Within PBE, the rutile-type SiO₂ (100) surface (thickness t = 19.0 Å) is found to have a calculated minimum direct energy gap of 4.426 eV. When bulk SiO2 (P42/mnm) is measured, the optical gap is 8.75 eV (single crystal, 290 K, optical absorption threshold).
Within rSCAN, the lonsdaleite-type Sn (0001) surface (slab thickness 11.3 Å, H-passivated) is found to have a calculated minimum direct energy gap of 0.176 eV. Experimentally, bulk Sn (Fd-3m) has a band gap of 0 eV (at an unstated temperature).
the t-ZrO₂ (100) surface (thickness t = 3.6 Å) was studied in PBE0@PBE, where its calculated minimum direct energy gap equals 6.232 eV. In experiments on ZrO2 (tetragonal, P42/nmc), the smallest direct gap is 5.87 eV (film, nanostructure, 5 nm layers in Al2O3 nanolaminate, Al2O3 absorption subtracted, optical transmission and reflection).
Within HSE06, the BaBiO₂Br (100) surface (I4mm) (thickness t = 4.1 Å) is found to have a calculated minimum direct energy gap of 3.894 eV.
A (110) film of AgCl (about 10 Å thick, with Cu for the outermost Ag) was studied in vdW-DF-cx, where its calculated minimum direct energy gap equals 0.754 eV.
Within HSE06@PBE, the CsTlClBr (110) surface (P4mm) (thickness t = 6.9 Å) is found to have a calculated minimum direct energy gap of 4.459 eV.
An atomically thin sheet of CaCdCl₄ (C2/m) (2-layer slab) was studied in PBEsol+D3(BJ), where its calculated minimum direct energy gap equals 3.871 eV.
Within LDA, an atomically thin sheet of W₂S₃Se (Cm) (number of layers: 1) is found to have a calculated minimum direct energy gap of 1.841 eV.
the rock-salt MgSe (001) surface (Fm3̄m) (thickness t = 13.6 Å) was studied in r2SCAN, where its calculated minimum direct energy gap equals 2.853 eV. When bulk MgSe (zinc blende, F-43m) is measured, the band gap is 4.05 eV (300 K).
Within PBE0@PBE, an atomically thin sheet of BiSbTe₃ (R3m) (number of layers: 1) is found to have a calculated minimum direct energy gap of 1.945 eV.
Within PBEsol, a (001) thin film of CaO (≈14 Å thick, Ca → Mg substitution at the outermost Ca sites) is found to have a calculated minimum direct energy gap of 3.084 eV.
the Li₃As (112̄0) surface (P6/mmm) (thickness t = 11.3 Å) was studied in PBEsol, where its calculated minimum direct energy gap equals 0.956 eV.
BiSb₃Te₆ (Pm) was studied in r2SCAN+D4, where its calculated minimum direct energy gap equals 0.164 eV. In the lab, BiSb3Te6 (alloy, R-3m) shows a band gap of 0.17 eV (FTIR absorption edge).
the ScTaO₄ (100) surface (Cmmm) (thickness t = 13.3 Å) was studied in PBEsol, where its calculated minimum direct energy gap equals 1.567 eV.
the Na₂Be₂O₃ (001) surface (P2₁/c) (thickness t = 12.3 Å) was studied in r2SCAN+D3(BJ), where its calculated minimum direct energy gap equals 3.750 eV.
Within PBE+D3(BJ), GeScSbSe4 (R3m) (remark: doubtful: the gap is so narrow that the bands may be crossed or inverted) is found to have a calculated minimum direct energy gap of 0.182 eV.
the CaGaGeH (112̄0) surface (P3m1) (thickness t = 4.2 Å) was studied in LDA, where its calculated minimum direct energy gap equals 1.096 eV.
A sheet of delta-GaSe (P63mc) (1 layer) was studied in HSE06@PBE, where its calculated minimum direct energy gap equals 2.954 eV. In experiments on GaSe (P63mc), the band gap is 2.3 eV (film, 3 layers, 77 K, scanning tunnelling spectroscopy).
Within PBEsol, the ferroelectric LiTaO₃ (112̄0) surface (R3c) (thickness t = 7.7 Å) is found to have a calculated minimum direct energy gap of 3.185 eV. When bulk LiTaO3 (R3c) is measured, the smallest direct gap is 4.9 eV (298 K).
the HfTiO₄ (100) surface (I4̄m2) (thickness t = 3.9 Å) was studied in PBE, where its calculated minimum direct energy gap equals 3.924 eV.
An atomically thin sheet of 4H-CdI₂ (2-layer slab) was studied in HSE06@PBE, where its calculated minimum direct energy gap equals 3.401 eV. Experiment gives CdI2 (P63mc) a smallest direct gap of 3.8 eV (at an unstated temperature, by optical reflectivity, on a single crystal).
Sc₅InN₆ (C2/m) was studied in HSE06, where its calculated minimum direct energy gap equals 1.583 eV.
An atomically thin sheet of InGaSSe (R3m) (2-layer slab) was studied in PBE+D4, where its calculated minimum direct energy gap equals 1.227 eV.
the orthorhombic BiF₃ (001) surface (thickness t = 7.6 Å) was studied in HSE06, where its calculated minimum direct energy gap equals 5.744 eV.
Within HSE06@PBE, orthorhombic ZnGeN2 (Pna21) is found to have a calculated minimum direct energy gap of 3.263 eV. In experiments on it, the band gap is 3.3 eV (orthorhombic, direct).
A (110) thin film of GaSb (≈11 Å thick, Sb → Bi substitution at the outermost Sb sites) was studied in SCAN, where its calculated minimum direct energy gap equals 0.458 eV.
Within PBE, a (112̄0) thin film of LiGaSe₂ (around 8 Å in thickness, indices relative to the ordered structure's axes, outermost Se exchanged for Te) is found to have a calculated minimum direct energy gap of 1.248 eV.
the Al₄P₂AsSb (010) surface (Cm) (thickness t = 10.1 Å) was studied in PBE+D4, where its calculated minimum direct energy gap equals 0.910 eV.
Within HSE06, the AlN (110) surface (F4̄3m) (thickness t = 9.3 Å) is found to have a calculated minimum direct energy gap of 4.166 eV. Experimentally, AlN (F-43m) has a smallest direct gap of 5.93 eV (film, spectroscopic ellipsometry).
Within HSE06, the (110) surface of zinc-blende CuCl (F-43m) (5.6 Å film) is found to have a calculated minimum direct energy gap of 3.192 eV. Experiment gives bulk CuCl (F-43m) a band gap of 3.4 eV (4 K).
Within r2SCAN+D3(BJ), In2Ga3PAs4 (R3m) is found to have a calculated minimum direct energy gap of 0.386 eV.
Within PBEsol, a (101) thin film of Bi₂O₂Te (around 8 Å in thickness, indices relative to the ordered structure's axes, outermost Bi exchanged for Sb) is found to have a calculated minimum direct energy gap of 1.078 eV.